First-principles data

formula; symmetry; system; functional; volume [Å³/atom]; measured
ZrB; Pbam; -; PBE; 13.7; -
In₃Sb₂As; I4̄m2; -; r2SCAN+rVV10; 32.4; -
Pa₃Au; Cccm; -; r2SCAN; 23.7; -
Na3Ni2RuO6; C2/m; -; r2SCAN+U; 10.5; -
Ca₄Gd₂Mg₃; I4/mmm; -; PBE; 33.5; -
KHgAs; P6₃/mmc; -; PBE; 31.5; volume 29.24 Å³/atom (diffraction)
NaAuSe; Cmcm; no spin; r2SCAN+rVV10; 23.9; -
Cs₃Pd₆Se₈; Amm2; -; r2SCAN; 31.0; -
Ni₄GaGe; Pmc2₁; -; r2SCAN; 11.4; -
CaMn2Ni3; P6/mmm; -; r2SCAN; 15.1; -
PtBr4; P2/c; -; r2SCAN+rVV10; 27.5; -
RbHgAs; P6₃/mmc; -; r2SCAN+rVV10; 31.4; -
CsAlTeS; Immm; -; r2SCAN+rVV10; 35.0; -
spinel MnO₂; -; -; BEEF-vdW; 11.2; MnO2 (P42/mnm): volume 9.21 Å³/atom (diffraction)
TiCCl6F2; P-1; -; r2SCAN+rVV10; 22.9; -
Na3MgHP2O8; P-1; -; HSE06; 10.9; volume 10.91 Å³/atom (293 K, diffraction)